* ordered Zr0.5Ti0.5GeO4 [Immm], at 10 GPa: DD-r2SCANH calculated band gap 4.00 eV
* SrRh2As2 [I4/mmm]: DFT (LDA) calculated band gap 0.00 eV
* NbMo4Pt2Al [P-4m2], on the lattice of NbMo4Pt2Cu: DFT-r2SCAN calculated band gap 0.00 eV
* RbCu3OSe [P3m1]: DFT-PBEsol calculated band gap 0.90 eV
* Sr2HfSe4 [Pbam], on the lattice of Sr2HfS4: MGGAC calculated band gap 1.46 eV
* Sr4AsI5 [C2/m]: DSH calculated band gap 3.61 eV
* GeSi4C [Imm2], on the lattice of SnSi4C: LDA+SOC calculated band gap 0.00 eV
* Sn11C [P3m1]: DFT-HSE06 calculated band gap 0.00 eV
* Sr4CdS5 [I4/mmm]: GW (G0W0@PBEsol) calculated band gap 2.40 eV
* zinc-blende ZnTe, -0.5% biaxial strain in the (001) plane: r2SCAN+D3(BJ)+SOC calculated band gap 1.62 eV [experimental value: unstrained ZnTe (F-43m): band gap 2.26 eV]
* CuPb2As3 [Cc]: DFT (LDA) calculated band gap 0.00 eV
* ordered AlAs0.25Sb0.75 [I-42m]: DFT-HSE06 calculated band gap 1.68 eV
* h-BN [P63/mmc]: RS-DDH calculated band gap 6.32 eV [experimental value: band gap 5.9 eV (h-BN, approximate)]
* BeAg2SiS4 [I-4]: DD-r2SCANH calculated band gap 3.85 eV
* ordered In0.6Al0.4As [R3m], at 1 GPa: DFT-HSE06 calculated band gap 1.10 eV
* TiPdGe [F-43m], -0.75% biaxial strain in the (110) plane: revPBE0 calculated band gap 1.61 eV
* MgZn2S2Se [Imm2]: DFT-r2SCAN calculated band gap 2.68 eV
* YGaI4 [C2/m]: DD-RSH-CAM calculated band gap 2.38 eV
* Sr3AsSb [Pmmn], on the lattice of Sr3AsBi: evGW@r2SCAN calculated band gap 1.41 eV
* Sn2Se [P63/mmc]: BEEF-vdW calculated band gap 0.00 eV
* BaAuSn3 [I4mm]: DFT (LDA) calculated band gap 0.00 eV
* ordered Na0.5Cs0.5LaTe2 [P2/m]: B3LYP calculated band gap 2.76 eV
* Ru7Rh2 [P-31m]: DFT-HSE06 calculated band gap 0.00 eV
* Mo3WO12 [Cm], +2.4% biaxial strain in the (001) plane, other dimensions held: DFT-HSE06 calculated band gap 2.82 eV
* V2Ni [C2/m]: DFT-r2SCAN calculated band gap 0.00 eV
* KCoO2 [P4/nmm]: B3LYP (remark: not the ground state) calculated band gap 2.85 eV
* Lu3Zr [Pm-3m]: SOGGA calculated band gap 0.00 eV
* RbMg4Sb3 [P4/mmm], at 4 GPa: LC-ωPBE+SOC calculated band gap 4.69 eV
* SrTa2O6 [Pbam]: HISS calculated band gap 5.48 eV [experimental value: SrTa2O6 (orthorhombic, Pnma): band gap 4.4 eV]
* ordered Mg0.75Zn0.25O [Pm-3m]: DFT-HSE06 calculated band gap 4.18 eV
* PdIn [Pm-3m], -2% biaxial strain in the (111) plane: DFT-PBEsol calculated band gap 0.00 eV [experimental value: unstrained PdIn (B2, Pm-3m): band gap 0 eV (a metal, no gap)]
* ordered SnS0.25Se0.25Te0.5 [R3m], +2.4% biaxial strain in the (11-20) plane: DFT-PBEsol (remark: doubtful: the cells may differ in a second way, such as a distortion that only some of them made, so their differences needn't come from the stated change) calculated band gap 0.00 eV